crystal & space group & case & method & remark & result & observed \\
\hline
ordered PbHgS1.75Se0.25 & Cm & - & PBE & doubtful: it includes the strain energy of another functional's geometry & formation energy from the elements -0.24 eV atom⁻¹ & - \\
WMoO4 & P-6m2 & - & PBE+D3(BJ) & doubtful & direction-averaged optical dielectric constant 9.318; n∞ (orientational average) 3.053 & - \\
Al3N2As & P3m1 & - & HSEsol & - & calculated band gap 0.00 eV & - \\
TiSnS4 & - & sheet, +3% biaxial strain in its plane & PBE & - & lowest optical phonon frequency at Γ (imaginary shown as negative) -135.7 cm⁻¹ & - \\
Ba2SrSeO6 & Fm-3m & - & HSE06@PBE & - & calculated band gap 4.55 eV & - \\
InGaAlP3 & Cm & -1.5% uniaxial strain along [010] & PBE & - & lowest optical phonon frequency at Γ (imaginary shown as negative) 78.85 cm⁻¹; direction-averaged optical dielectric constant 9.881; n∞ (orientational average) 3.143 & - \\
InScAl4N6 & P3m1 & - & MS2 & doubtful: it includes the strain energy of another functional's geometry & formation energy from the elements -1.16 eV atom⁻¹ & - \\
ordered MoS1.5Te0.5 & P-6m2 & +2% biaxial strain in the (0001) plane, other dimensions held & LDA & - & ΔE vs. the undeformed cell 12.48 meV per atom; average in-plane stress (tensile positive) 5.141 GPa & - \\
rock salt NaI & - & -1.5% uniaxial strain along [111] & PBEsol & - & electron effective mass 0.26 m₀ & - \\
ordered IrNi3Ge0.5Si3.5 & Pm & - & r2SCAN & - & formation energy from the elements -0.51 eV atom⁻¹ & - \\
ordered In0.4Ga0.4Al0.2As & Cm & +1.5% uniaxial strain along [001], other dimensions held & HSE06@PBE & - & calculated Eg^dir 0.750 eV & - \\
ordered AlSb0.25As0.75 & P-43m & - & PBEsol & doubtful & direction-averaged optical dielectric constant 10.57 & - \\
delta-TiN & - & - & PET-OMat-S (machine-learned potential) & without LO-TO splitting & highest Γ-point phonon frequency 486 cm⁻¹ & - \\
tetragonal BaTiO3 & P4mm & +1% uniaxial strain along [001] & GLLB-SC & - & calculated band gap 3.82 eV & unstrained BaTiO3 (tetragonal, P4mm): band gap 3.3 eV \\
CaCd2P2 & P-3m1 & at 3 GPa & PBEsol & doubtful & low-frequency dielectric constant 20.1 & - \\
TiSiC2 & Pm & - & PET-OMat-S (machine-learned potential) & without LO-TO splitting & highest Γ-point phonon frequency 785 cm⁻¹ & - \\
NbWS3Se & P3m1 & -2.4% biaxial strain in the (0001) plane, other dimensions held & optB88-vdW & - & density of states within about 0.2 eV of the Fermi energy 0.436 states/eV per atom & - \\
Mo2S3Se & P3m1 & - & r2SCAN & doubtful: it includes the strain energy of another functional's geometry & formation energy from the elements -0.92 eV atom⁻¹ & - \\
B1 SrTe & - & +1.5% biaxial strain in the (001) plane & SCAN & - & calculated band gap 2.18 eV & unstrained SrTe (Fm-3m): smallest direct gap 3.6 eV (optical spectroscopy) \\
Au2ZnSnSe4 & I-42m & - & PBEsol & - & volume per atom 25.5 A^3/atom & - \\
LiScF4 & R-3m & +1.5% shear strain between [0001] and [1-100] & vdW-DF2 & doubtful & electron effective mass 7.78 m₀ & - \\
YTaBr7F & P1 & - & optB88-vdW & doubtful & harmonic mean of the directional hole effective masses 2.784 m₀ & - \\
ordered SrZr0.5Ti0.5O3 & P4mm & - & MS2 & doubtful: it includes the strain energy of another functional's geometry & formation energy from the elements -3.39 eV atom⁻¹ & - \\
CuBiSeCl2 & Cmcm & on the lattice of CuBiSCl2 & rev-vdW-DF2 & - & electron effective mass 0.37 m₀ & - \\
emplectite (CuBiS2) & - & - & PBE+D3(BJ) & - & density ρ 6.516 g/cc; ⟨dNN⟩ 2.367 Å; unit-cell parameter a 6.178 Å; b lattice parameter 3.894 Å; c 14.26 Å; average of the 3 shortest interatomic distances from the Bi site 2.645 Å & density 6.38 g/cm³ (emplectite, 298 K, specific gravity), a = 6.141, b = 3.919, c = 14.524 Å (diffraction, on the paper's own axes) \\
ScTaO4 & P2_1 & +1% uniaxial strain along [100], other dimensions held & PBE & - & ΔE vs. the undeformed cell 0.970 meV per atom; uniaxial stress σ (positive in tension) 3.259 GPa & - \\
NiSnAs2 & R3m & -2% uniaxial strain along [11-20] & PET-OMAD-S (machine-learned potential) & - & volume per atom 22.3 A^3/atom & - \\
Mg3S2Se & Cm & - & SCAN & doubtful: it includes the strain energy of another functional's geometry & formation energy from the elements -1.59 eV atom⁻¹ & - \\
CoPd & R-3m & -0.5% uniaxial strain along [0001] & PBEsol & - & volume per atom 12.8 A^3/atom & - \\
MoSeS & P-3m1 & -0.8% biaxial strain in the (0001) plane & r2SCAN+D3(BJ) & - & electron effective mass 0.61 m₀ & - \\
zinc blende ZnSe & F-43m & - & PBE+D3(BJ) & - & low-frequency dielectric constant 10.1 & static permittivity 9.2 (zincblende) \\
ordered In0.5Ga0.5P0.5Sb0.5 & Pmm2 & +2% biaxial strain in the (001) plane & LDA & - & volume per atom 26.7 A^3/atom & - \\